Calculations on FeBi2 (I4/mcm) (spins parallel) with r²SCAN yield a total magnetic moment per atom of 0.85 μB/atom.
With WC, we obtain for cubic AlCo8Ga4Mn3 (Pm-3m) a total magnetic moment per atom of 0.78 μB/atom.
With WC, we obtain for tetragonal Fe2O9Sr3Ti (P4/mmm) a total magnetic moment per atom of 0.45 μB/atom.
Calculations on CoPd (R-3m) (at 12 GPa) with PBEsol+SOC yield a total magnetic moment per atom of 1.06 μB/atom. Experimentally, CoPd (Fm-3m) at ambient pressure has a saturation moment per atom of 1.16 μB (extrapolated to 0 K and infinite field, magnetic induction).
With GGA-PBEsol, we obtain for alpha-Fe2O3 (R-3c) (+3.38% shear strain between [11-20] and [0001]) a total magnetic moment per atom of 0.40 μB/atom. In the lab, unstrained Fe2O3 (α (hematite), R-3c) shows a saturation moment per atom of 0.002 μB (in a saturating field, along perpendicular to [111], weak ferromagnetic moment of canted antiferromagnet).
With WC, we obtain for hexagonal Pt2SnU (P63/mmc) (+0.8% biaxial strain in the (0001) plane) a total magnetic moment per atom of 0.34 μB/atom.
Calculations on rhombohedral CoIr4Pd3Sr8 (R3m) with GGA-PBEsol yield a total magnetic moment per atom of 0.12 μB/atom.
Calculations on orthorhombic CrPt (Pmma) (-3% biaxial strain in the (001) plane, other dimensions held) with GGA-PBEsol yield a total magnetic moment per atom of 0.00 μB/atom.
With GGA-PBEsol, we obtain for cubic CaCo4Mg (F-43m) (-0.75% uniaxial strain along [001]) a total magnetic moment per atom of 0.92 μB/atom.
Calculations on orthorhombic Au5Cr (Cmmm) (-2.4% uniaxial strain along [010]) with GGA-PBEsol yield a total magnetic moment per atom of 0.69 μB/atom.
Calculations on tetragonal O3RuSr (I4/mcm) (-1.2% biaxial strain in the (100) plane) with GGA-PBEsol yield a total magnetic moment per atom of 0.30 μB/atom. Measurements on unstrained O3RuSr (perovskite) find a saturation moment per atom of 0.32 μB (approximate, ground state).
With r²SCAN, we obtain for MnCo8Pt2Pd (Amm2) a total magnetic moment per atom of 1.70 μB/atom.
Calculations on monoclinic B2NiO4 (C2/c) (spins up-up-down-down) with PBE0-1/3 yield a total magnetic moment per atom of 0.00 μB/atom.
With rev-vdW-DF2, we obtain for trigonal MnNb2S4Se2 (P3m1) (spins ferromagnetic) a total magnetic moment per atom of 0.27 μB/atom.
With LAK, we obtain for AgRuNi2C (P4/mmm) (on the lattice of MgRuNi2C) (remark: doubtful) a total magnetic moment per atom of 0.13 μB/atom.
Calculations on V2SSe3 (Pmm2) with EV93 yield a total magnetic moment per atom of 0.33 μB/atom.
With GGA-PBEsol, we obtain for monoclinic NiRh2 (C2/m) a total magnetic moment per atom of 0.32 μB/atom.
Calculations on rhombohedral Cr3S8Ta (R-3m) (spins 120° order) with GGA-PBEsol yield a total magnetic moment per atom of 0.00 μB/atom.
Calculations on rhombohedral C3Mn4O (R-3m) with vdW-DF-C09 yield a total magnetic moment per atom of 1.22 μB/atom.
Calculations on L12-ordered Fe3Pt (+3% uniaxial strain along [110]) with v2-sregTM yield a total magnetic moment per atom of 2.21 μB/atom. When unstrained Fe0.75Pt0.25 (Pm-3m) is measured, the saturation moment per atom is 2.15 μB.
Calculations on tetragonal Ag2Al4CoNi (P4mm) (on the lattice of Ru2CoNiAl4) with PBEsol+SOC yield a total magnetic moment per atom of 0.07 μB/atom.
With r²SCAN, we obtain for rhombohedral AuFeNi2 (R-3m) (+0.75% biaxial strain in the (0001) plane) a total magnetic moment per atom of 1.12 μB/atom.
With r²SCAN, we obtain for tetragonal As2BaCdMnO2Zn2 (I4mm) (on the lattice of BaSrMnZn2As2O2) a total magnetic moment per atom of 0.52 μB/atom.
With GGA-PBEsol, we obtain for L12 FePt3 (+1.6% uniaxial strain along [111], other dimensions held) (remark: not the ground state) a total magnetic moment per atom of 1.07 μB/atom. Measurements on unstrained FePt3 (disordered fcc, Fm-3m) find a saturation moment per atom of 1 μB (disordered by cold working, low temperature).